| Formula | Symmetry | System | Method | Remark | Result | experiment |
|---|---|---|---|---|---|---|
| Y₂CrO₆ | P2₁/m | - | r2SCAN meta-GGA | - | mass per unit volume 4.51 g/cm³; crystal binding energy relative to isolated atoms 6.23 eV atom⁻¹ | - |
| Er₂S₃ | Pnma | - | r2SCAN meta-GGA | - | incompressibility 88 GPa | - |
| Ti8C2N5 | P41212 | - | r2SCAN meta-GGA | - | calculated band-gap energy 0.00 eV | - |
| Zr₁₆TlPbC₈Te₆ | Amm2 | - | r2SCAN meta-GGA | - | mass per unit volume 7.74 g/cm³; E_compound − E_competing phases 37 meV/atom; crystal binding energy relative to isolated atoms 6.28 eV atom⁻¹; D(EF) 0.26 per eV per atom | - |
| Cs₄TaAsS₃ | P1 | - | HSE06+D3 | - | magnetic moment 0.00 μB/atom | - |
| Sr₂AuAs | Fm3̄m | - | G0W0 from r2SCAN (with r2SCAN's spin-orbit coupling added) | - | calculated minimum direct band gap (G0W0+SOC) 0.90 eV; calculated direct QP gap minus fundamental QP gap (G_0W_0, SOC included) 0.00 eV | - |
| BiCuBr₄ | P1̄ | (100) surface | r2SCAN meta-GGA | - | surface energy σ 0.10 J/m2 | - |
| Y6NiCuGe4 | P2/c | - | r2SCAN meta-GGA | - | E_f -0.77 eV atom⁻¹ | - |
| GaAl5O9 | C2/m | (100) surface | the study of adsorption in HSE06+D4 (starting from r2SCAN's structures) | - | HSE06-D4 Ead of F 2.81 eV | - |
| Cd16PdTe16 | I-43m | (321) surface | r2SCAN meta-GGA | - | surface energy σ 0.37 J/m2 | - |
| Fe₆Ru₇Ga | R3̄ | - | r2SCAN meta-GGA | - | largest site-resolved magnetic moment 3.18 Bohr magnetons; μ0M 0.00 T; absolute spin polarisation at the Fermi level 0.00 %; magnetic energy difference ΔE = E_other − EFM (lowest-energy other order) -58 meV per magnetic atom | - |
| BiSbClF7 | P-1 | - | HSE06 hybrid DFT | - | volume per atom 18.3 Å^3/atom | - |
| Li₈Sr₃Ca₃CuP₃N₁₂ | P2₁ | - | r2SCAN+U, at the ground state's structure | - | estimated EC − E_5d(Ce³⁺) 0.72 eV | - |
| TlNb₂S₄ | R3̄m | - | r2SCAN+rVV10 | - | calculated band-gap energy 0.00 eV | - |
| PdSbO₄ | I4₁md | - | r2SCAN meta-GGA | - | largest site-resolved magnetic moment 0.66 Bohr magnetons; μ0M 0.17 T; absolute spin polarisation at the Fermi level 99 %; magnetic energy difference ΔE = E_other − EFM (lowest-energy other order) 13 meV per magnetic atom | - |
| RbIn3Ga2O8 | R-3m | - | r2SCAN meta-GGA | - | calculated band-gap energy 2.08 eV | - |
| Rb₅Gd₂Sc₃O₁₀ | P2/c | - | HSE06 hybrid DFT | - | calculated Eg (direct) 4.80 eV; calculated fundamental gap including spin–orbit effects 4.76 eV | - |
| Sn4Se3S | Pm | - | r2SCAN+rVV10 | - | magnetic moment 0.00 μB/atom | - |
| CsTa₁₆C₈P₄S₈ | P6̄m2 | - | r2SCAN meta-GGA | - | E_f -1.02 eV atom⁻¹ | - |
| MgNi2Ga2 | P-3m1 | (11-20) surface | r2SCAN meta-GGA | on (11−20), nearest to Ni | activation barrier Ea for dissociative adsorption of H₂(g) calculated with the r2SCAN functional 0.09 eV | - |
| half-Heusler TiPtSn | - | H interstitial defect | r2SCAN, against HSE06's band edges | - | position of the defect's donor level below E_CBM 0.42 eV; acceptor transition level relative to the valence band maximum 0.89 eV; depth of the deepest CTL from the closest band edge 0.42 eV | - |
| La₄O₄Se₃ | Amm2 | - | HSE06 hybrid DFT | - | calculated Eg (direct) 2.44 eV; calculated fundamental gap including spin–orbit effects 2.39 eV; mass per unit volume 6.14 g/cm³; E_compound − E_competing phases -34 meV/atom | band gap = 1.89 eV (diffuse reflectance), density = 6.1 g/cm³ (single crystal, X-ray diffraction) |
| Na₂PSe₂S | C2/m | (010) surface | r2SCAN+rVV10 | - | surface energy σ 0.32 J/m2 | - |
| Ba₂La₂Sb₃ | I4̄ | - | r2SCAN meta-GGA | - | incompressibility 39 GPa | - |